Formula	Space group	Case	expt.	Functional	Remark	Result
Ga4GeP2Se	I-42m	-	-	HSE06 hybrid DFT	-	theoretical band gap 1.66 eV
ZrTiVN3	P312, trigonal	-	-	r2SCAN meta-GGA	-	density 6.091 g/cm³; mean distance to the nearest neighbour 2.161 Å; lattice constant a 5.224 Å; lattice constant c 5.354 Å; mean distance from the V site to its 6 nearest neighbours 2.196 Å
Cu2Ga3	P-3m1, trigonal	-	-	r²SCAN-L	-	density of states within about 0.2 eV of the Fermi level 0.384 states/eV per atom
HfPtCuIn	F-43m, cubic	-	-	DFT (PBEsol)	-	resistivity at 300 K 51.9 μΩ cm
blue gold (AuIn2)	-	-	formation enthalpy = -18 kcal/mol (298.15 K)	MS2	-	energy of formation -0.29 eV per atom
Al2AsSb	Pmn21, orthorhombic	at 1.5 GPa	-	AK13	-	theoretical smallest direct gap 1.762 eV
Ba3Mg3Pd3ZnCd2	Cm	-	-	r2SCAN meta-GGA	-	volume 27.8 Å³ per atom
SnTiSe2Te2	P3m1, trigonal	-	-	r²SCAN+D3(BJ)	-	density 5.907 g/cm³; mean distance to the nearest neighbour 2.711 Å; lattice constant a 3.819 Å; lattice constant c 12.90 Å; mean distance from the Sn site to its 6 nearest neighbours 2.799 Å
CoSn	P21/m, monoclinic	-	-	DFT (PBEsol)	doubtful: it relaxed to a cell whose proportions differ from the given one's by over 8%	lowest optical phonon at the zone centre (negative if imaginary) 121.7 cm⁻¹
Cu3AsTe4	I-42m, tetragonal	+2% uniaxial strain along [100]	-	HSE06 hybrid DFT	-	theoretical band gap 0.00 eV
Hf3N4	C2/m, monoclinic	-1.5% biaxial strain in the (001) plane	unstrained Hf3N4 (cubic (c-Hf3N4), I-43d): density = 13.06 g/cm³	r2SCAN meta-GGA	-	lattice constant a 10.42 Å; lattice constant b 3.153 Å; lattice constant c 5.676 Å; density 10.92 g/cm³; mean distance to the nearest neighbour 2.141 Å; shortest distance from N to its first shell of neighbours 2.104 Å
Ti3Nb2Au	P4/mmm, tetragonal	-	-	PET-MAD-S 1.6 (machine-learned potential)	-	lowest optical phonon at the zone centre (negative if imaginary) 83.52 cm⁻¹
Zn3LaAl8	P3m1	on the lattice of Mg3LaAl8	-	HISS	-	theoretical band gap 0.00 eV
PdNiAgSn	I-4m2, tetragonal	-	-	SevenNet-0 (machine-learned potential)	doubtful: it relaxed to a cell whose proportions differ from the given one's by over 8%	bulk modulus 120 GPa
BaPtZnIn	R3m, rhombohedral	-	-	PET-OMAD-S (machine-learned potential)	-	lowest optical phonon at the zone centre (negative if imaginary) 57.94 cm⁻¹
L1₂-ordered Pt3Ag	-	+0.8% biaxial strain in the (001) plane	unstrained Pt3Ag (Pm-3m): volume = 14.83 Å³/atom (diffraction)	SevenNet-l3i5 (machine-learned potential)	-	volume 16.2 Å³ per atom